crystal & symmetry & theory & remark & calculated minimum direct band gap [eV] & experimental value \\
\hline
weberite-type Sm$_3$TaO$_7$ & Cmcm & HSE06 hybrid DFT & 4f levels left out & 5.43 & - \\
orthorhombic LaLuO$_3$ & - & HSE06 hybrid DFT & - & 6.40 & optical gap 5.6 eV (at an unstated temperature, on a single crystal) \\